Computed values

With PET-OMAD-S (machine-learned potential), we obtain for chalcopyrite MgSiP₂ (-0.5% uniaxial strain along [100]) a ΔE vs. the undeformed cell of 0.074 meV per atom and a uniaxial stress (+ tensile, − compressive) of -0.276 GPa.
Calculations on PtPd₂Tl [P4/mmm, #123] (+0.8% biaxial strain in the (001) plane) with r²SCAN yield a lattice constant a of 4.145 Å, a unit-cell edge length c of 3.902 Å, a theoretical density of 15.17 g/cm³, an average nearest-neighbor distance of 2.846 Å, a shortest Pd nearest-neighbour distance of 2.846 Å and a longest Pd–X distance (X = first-shell neighbor) of 2.931 Å.
When SO2 (Aea2) at ambient pressure is measured, the volume is 18.45 Å³/atom (143 K, diffraction). Calculations on SO2 [Aea2] (at 1.5 GPa) with PET-MAD-S 1.6+D3(BJ) (machine-learned potential) yield an atomic volume of 16 Å³ per atom.
With MACE-MPA-0 (machine-learned potential), we obtain for Mg₃Y₂O₆ [R3m, #160] a formation energy of -3.0 eV per atom.
Calculations on IrCu6 [C2/m] with MACE-MPA-0 (machine-learned potential) yield a lowest Γ-point phonon frequency excluding acoustic modes (imaginary reported as negative) of 77.39 cm^-1.
Calculations on FeRh₄AuGa₂ [P4/mmm, #123] (+1.5% biaxial strain in the (001) plane) with HSE06 yield an average DOS within approximately ±0.2 eV of the Fermi level of 0.300 states/eV per atom, a spin polarization around the Fermi energy of -22.37 % and a largest on-site spin moment of 3.656 μ_B.
With MS-PBEl, we obtain for Zr₂NiAs₂ [P6₃/mmc, #194] an atomic volume of 17 Å³ per atom.
Calculations on Fe2Co3PtNi2 [Cmmm] with r²SCAN yield a computed bandgap of 0.0 eV.
With r²SCAN, we obtain for CsNbCl6 [F-43m] an isotropic Poisson ratio (VRH) of 0.331, a longitudinal sound speed in the polycrystalline material of 1.943 km/s, a polycrystalline transverse sound velocity of 0.977 km/s and a Debye temperature ΘD from the average sound velocity of 100.0 K.
With rVV10, we obtain for Xe [P6₃/mmc, #194] (at 2 GPa) an atomic volume of 45 Å³ per atom.
Calculations on Sc₄Co₂NiZn [R3̄m, #166] (+3% uniaxial strain along [1-100]) with PBEsol yield an average DOS within approximately ±0.2 eV of the Fermi level of 0.705 states/eV per atom, a ΔE vs. the undeformed cell of 5.152 meV per atom and a uniaxial stress (+ tensile, − compressive) of 3.434 GPa.
Calculations on Fe₅Co₂Ni [I4/mmm, #139] (+2% biaxial strain in the (001) plane) with r²SCAN yield a lattice constant a of 5.797 Å, a unit-cell edge length c of 5.579 Å, a theoretical density of 8.074 g/cm³, an average nearest-neighbor distance of 2.479 Å, a shortest Ni nearest-neighbour distance of 2.479 Å and a longest Ni–X distance (X = first-shell neighbor) of 2.479 Å.
Calculations on In5As3S3 [Pmm2] with r²SCAN yield a computed bandgap of 0.7 eV.
Calculations on TaNb₆VC₄ [P3m1, #156] with PET-OMAD-S (machine-learned potential) yield a VRH shear modulus G of 62.28 GPa, a Hill Young's modulus EH of 168.9 GPa, an elastic stiffness constant C11 of 377.4 GPa, an elastic stiffness constant C12 of 93.52 GPa, an elastic stiffness constant C13 of 120.1 GPa and an elastic stiffness constant C33 of 335.7 GPa.
Calculations on TaNbSbO₇F [Amm2, #38] with r²SCAN yield an atomic volume of 12 Å³ per atom.
Calculations on Fe₇Co₅PdNi [P4mm, #99] with N12 (remark: doubtful: it includes the strain energy of another functional's geometry) yield a formation energy of 0.0 eV per atom.